{"formula": "CaSm3Be", "sg": "Pm-3m", "xc": "DFT (r2SCAN)", "volume [Å³/atom]": 33.7}
{"formula": "Ba2TiPoO6", "sg": "Pmmn", "xc": "hybrid DFT (HSE06)", "volume [Å³/atom]": 14.9}
{"formula": "ThTe2Se", "sg": "Cmcm", "xc": "HSEsol", "volume [Å³/atom]": 28.3}
{"formula": "BaPoO3", "sg": "P63mc", "xc": "DFT (r2SCAN)", "volume [Å³/atom]": 26.4}
{"formula": "MoO2Cl2·H2O", "sg": "Pmn2_1", "xc": "r2SCAN+rVV10", "volume [Å³/atom]": 15.0, "lab value": "volume 15.51 Å³/atom (diffraction)"}
{"formula": "NaCo4S5", "sg": "R-3m", "xc": "DFT (r2SCAN)", "volume [Å³/atom]": 16.1}
{"formula": "rock-salt thorium monosulphide", "xc": "DFT (PBE)", "volume [Å³/atom]": 23.4, "lab value": "volume 22.80 Å³/atom (diffraction)"}
{"formula": "Mn2OS", "sg": "I-42d", "xc": "DFT (PBE)", "volume [Å³/atom]": 15.8}